Computed values

We ran optB88-vdW on the neutral V$_\text{Mo}$ defect in C1 Mo1 N2 Nb2 in No. 156 (24-atom cell, from the pure elements) (remark: doubtful: it includes the strain energy of another functional's geometry) and found that its ΔE$_{f}$ is 5.11 eV. We ran PET-OMAD-S (machine-learned potential) on Al2 Ca1 Ga1 in No. 62 and found that its Hill shear modulus is 34.22 GPa, its Young's modulus (Voigt–Reuss–Hill average) is 83.10 GPa, its ν (Hill average) is 0.214, its longitudinal wave speed c$_{L}$ in a polycrystal is 5.422 km s⁻¹, its polycrystalline transverse sound velocity is 3.269 km s⁻¹ and its Debye temperature (elastic) is 388.6 K. When the Hf$_\text{Nb}$ defect (next to 7 Mo and 1 Nb) in Mo7 Nb9 in No. 221 (1 in 18) is calculated with r2SCAN meta-GGA, the substitution energy is 0.37 eV. We ran HSE12s on B substituting for C (next to 3 Mo and 1 Ta) in TaMoSiC3 in P3m1 (1 in 12) (remark: doubtful: the average over energy may be far from the value at the Fermi level itself, and can even change the other way) and found that its electronic density of states near the Fermi level (within about 0.4 eV) is 0.322 states/eV per atom. When Sr2Hg3Al in P-6m2 is calculated with HSE06 hybrid DFT, the electronic density of states near the Fermi level (within about 0.4 eV) is 0.425 states/eV per atom. When Br6 Ge1 Tl1 Y1 in No. 149 is calculated with DFT (PBEsol), the calculated widest band gap in the vicinity of the Fermi level is 3.078 eV and the calculated energy gap between occupied and unoccupied states is 3.078 eV. We ran WC on the Zn$_\text{Be}$ defect (11-fold site) in tetraberyllium boride in No. 129 (12.5% Zn) and found that its electronic density of states near the Fermi level (within about 0.4 eV) is 0.104 states/eV per atom. We ran HSE06 hybrid DFT on Tb2BiO2 in I4/mmm and found that its calculated band-gap energy is 0.00 eV. When the Sr$_\text{La}$ defect in Cs2 La1 Lu1 S4 in No. 164 (1 in 4) is calculated with r2SCAN meta-GGA (remark: doubtful: the moment doesn't fit the electron count, so bands are partly filled on this k-mesh), the cell spin magnetic moment is 0.545 μB and the maximum site-projected spin moment is 0.038 μB. When C2 Ga1 P1 Zr4 in No. 187 is calculated with r2SCAN meta-GGA, the unit-cell edge length a is 3.407 Å and the c is 13.08 Å. We ran DFT (PBEsol) on the Pt$_\text{Cd}$ defect in cadmium cyanamide in No. 166 (1 in 16) and found that its substitution energy is 3.05 eV. When ilmenite-type calcium stannate is calculated with HSE06 hybrid DFT, the calculated widest band gap in the vicinity of the Fermi level is 4.795 eV and the calculated energy gap between occupied and unoccupied states is 4.795 eV. Experiment gives it a band gap of 4.4 eV (powder, optical absorption). When MgZrAl in P-62m is calculated with DFT-LDA (remark: doubtful: it includes the strain energy of another functional's geometry), the formation energy per atom is -0.22 eV/atom. When the neutral V$_\text{Se}$ defect in shandite-type Pd$_{3}$Pb$_{2}$Se$_{2}$ (28-atom cell) is calculated with MS-B86bl, the electronic density of states near the Fermi level (within about 0.4 eV) is 0.377 states/eV per atom. When Sb substituting for Ge in Zr4RhGe in I422 (1 in 4) is calculated with BEEF-vdW, the electronic density of states near the Fermi level (within about 0.4 eV) is 1.029 states/eV per atom. When the Cr$_\text{Mn}$ defect in Heusler Co$_{2}$MnGa (1 in 8) is calculated with r2SCAN meta-GGA, the substitution energy is 0.69 eV. We ran r2SCAN meta-GGA on Ag1 Au1 Ga1 Y1 in No. 44 and found that its electronic density of states near the Fermi level (within about 0.4 eV) is 0.341 states/eV per atom. We ran r2SCAN meta-GGA on the (0 1 0) Cd1 Hg4 Se1 Te4 surface in No. 44 (9.1 Å film) and found that its ionization potential (IP) is 5.25 eV. When S1 Se2 Sn4 Te1 in No. 99 is calculated with rMS-RPBEl, the calculated band-gap energy is 0.00 eV. When a sheet of In3GaTeSe3 is calculated with r2SCAN meta-GGA, the avg. NN distance r$_{NN}$ is 2.618 Å, the z$_{max}$ − z$_{min}$ of the atomic positions is 5.486 Å, the unit-cell edge length a is 4.040 Å, the lattice parameter b is 7.005 Å, the average distance between Se and its 3 nearest neighbours is 2.624 Å and the average distance between Te and its 3 nearest neighbours is 2.765 Å. When a neutral Co-on-Ti antisite (next to 1 Co, 5 Cu and 8 Ti) in Ti4RuCoCu2 in P4mm (32-atom cell) is calculated with DFT (PBEsol), the electronic density of states near the Fermi level (within about 0.4 eV) is 0.944 states/eV per atom, the spin polarization near E$_{F}$ is -7.54 %, the cell spin magnetic moment is 2.961 μB and the maximum site-projected spin moment is 1.233 μB. When the neutral Cd$_\text{i}$ defect in Cd1 Mg2 Se4 Zn1 in No. 8 (32-atom cell, from the pure elements) is calculated with DFT (PBEsol), the ΔE$_{f}$ is 2.02 eV. We ran r2SCAN meta-GGA on KAgRuF6 in P312 (remark: doubtful: the cell's symmetry or starting geometry may have kept it from a lower structure) and found that its calculated widest band gap in the vicinity of the Fermi level is 1.631 eV and its calculated energy gap between occupied and unoccupied states is 0.558 eV. When the (110) surface of K5HBr4 in I4/mmm (13.0 Å film) is calculated with BEEF-vdW (remark: doubtful: it includes the strain energy of another functional's geometry), the specific surface energy is 0.13 J/m².